First-principles data

We ran r²SCAN+D3(BJ) on RuO₄ in C2/c (+1.6% strain applied along the [001] axis) and found that its cell volume per atom is 14.7 A^3/atom. When Sr2ZrTiO6 in I4/m (at 4 GPa) is calculated with DFT-PBE, the cell volume per atom is 12.8 A^3/atom. When Ba₂ZrTiO₆ in Pmm2 (-0.75% strain applied along the [001] axis) is calculated with rigid-ion Morse (force field) (remark: doubtful), the cell volume per atom is 13.8 A^3/atom. We ran rev-vdW-DF2 on ordered W₀.₂₅Mo₀.₇₅Te₂ in Imm2 (-0.75% strain applied along the [100] axis) and found that its cell volume per atom is 25.3 A^3/atom. When MnPt2Ni9 in P4/mmm is calculated with PET-OMat-S (machine-learned potential), the cell volume per atom is 11.8 A^3/atom. When MgAl₂CGe in P3m1 (+2.4% strain applied along the [0001] axis) is calculated with PET-OMat-S (machine-learned potential), the cell volume per atom is 15.8 A^3/atom. When GaAlPAs in Pmm2 is calculated with MACE-MPA-0 (machine-learned potential), the cell volume per atom is 22.1 A^3/atom. Measurements on AuZn (Pm-3m) find a volume of 16.23 Å³/atom (diffraction). When B2 AuZn in Pm3̄m is calculated with DFT-PBE, the cell volume per atom is 16.1 A^3/atom. We ran SevenNet-0 (machine-learned potential) on LiAlTi2O6 in Pmm2 and found that its cell volume per atom is 13.4 A^3/atom. We ran optB88-vdW on HfTe₂ in P3̄m1 (-3% strain applied along the [11̄00] axis) and found that its cell volume per atom is 31.2 A^3/atom. When RuAl₂ in I4/mmm (at 20 gigapascals) is calculated with TPSS, the cell volume per atom is 12.6 A^3/atom. We ran PET-OMat-S (machine-learned potential) on MnNiF4 in Cmmm (+2% biaxial strain in the (001) plane) and found that its cell volume per atom is 12.9 A^3/atom. We ran PET-OMAD-S (machine-learned potential) on Hf₃Zr₃C₂N₂ in Pm ((010) in-plane biaxial strain of +1.6%) and found that its cell volume per atom is 14.7 A^3/atom. When ZnLa₂P₂Te in P6̄m2 ((0001) in-plane biaxial strain of +1.5%) is calculated with DFT-PBE, the cell volume per atom is 34.2 A^3/atom. We ran MACE-MPA-0 (machine-learned potential) on CoPd2Si6 in P-3m1 (remark: doubtful: it relaxed to a cell whose proportions differ from the given one's by over 8%) and found that its cell volume per atom is 15.1 A^3/atom. We ran DFT-PBEsol on SnSi₂Ge₃ in Imm2 (-1% strain applied along the [010] axis) and found that its cell volume per atom is 23.4 A^3/atom. In experiments on NbBr4 (C2/m), the volume is 28.93 Å³/atom (298 K, diffraction). We ran rev-vdW-DF2 on NbBr₄ in C2/m and found that its cell volume per atom is 28.9 A^3/atom. When ordered PbSe₀.₅Te₀.₅ in R3̄m is calculated with DFT-PBE, the cell volume per atom is 32.6 A^3/atom. When GeSc2SeTe3 in Imm2 (at 3 GPa) is calculated with DFT-r2SCAN, the cell volume per atom is 26.4 A^3/atom. When Si₃Ge₂Sn in Imm2 is calculated with DFT-PBE, the cell volume per atom is 23.8 A^3/atom. We ran optB88-vdW on Sr2TiSnO6 in I4/m (-4.5% biaxial strain in the (100) plane) and found that its cell volume per atom is 12.2 A^3/atom. In experiments on Ti2N (I41/amd), the volume is 12.58 Å³/atom (diffraction). We ran DFT-PBEsol on delta′-Ti₂N and found that its cell volume per atom is 12.3 A^3/atom. We ran SevenNet-0 (machine-learned potential) on Ba₂HfPbO₆ in P4/mmm and found that its cell volume per atom is 15.6 A^3/atom. When CuPt-ordered InGaP2 in R3m (-3.6% biaxial strain in the (10-10) plane) is calculated with PET-OMat-S+D3(BJ) (machine-learned potential), the cell volume per atom is 21.8 A^3/atom. As measured, unstrained Se (P3121) has a volume of 26.10 Å³/atom (diffraction). We ran DFT (LDA) on Se in P3121 (-3% biaxial strain in the (0001) plane) and found that its cell volume per atom is 21.9 A^3/atom. When GeSi₅ in P2/m (at 1 gigapascals) is calculated with Tersoff (force field), the cell volume per atom is 20.2 A^3/atom. When NbMoN₂ in Pnnm is calculated with DFT-PBE, the cell volume per atom is 10.5 A^3/atom. We ran MACE-MPA-0 (machine-learned potential) on CuCo₃PtNi₃ in P4̄m2 and found that its cell volume per atom is 11.7 A^3/atom. We ran PET-OMAD-S (machine-learned potential) on ordered Sc₀.₆Al₀.₄N in C2/m ((100) in-plane biaxial strain of -3%) and found that its cell volume per atom is 9.6 A^3/atom. In experiments on unstrained Ti (P63/mmc), the volume is 17.64 Å³/atom (diffraction). When omega-Ti (+1% strain applied along the [112̄0] axis) is calculated with DFT-r2SCAN, the cell volume per atom is 17.1 A^3/atom. In the lab, unstrained Ag (P63/mmc) shows a volume of 17.81 Å³/atom (diffraction). When hcp Ag in P6₃/mmc ((101̄0) in-plane biaxial strain of +1.2%) is calculated with optB88-vdW, the cell volume per atom is 17.7 A^3/atom. When Pb₂SrTi₃O₉ in Cmmm (at 4 gigapascals) is calculated with DFT-r2SCAN, the cell volume per atom is 11.9 A^3/atom.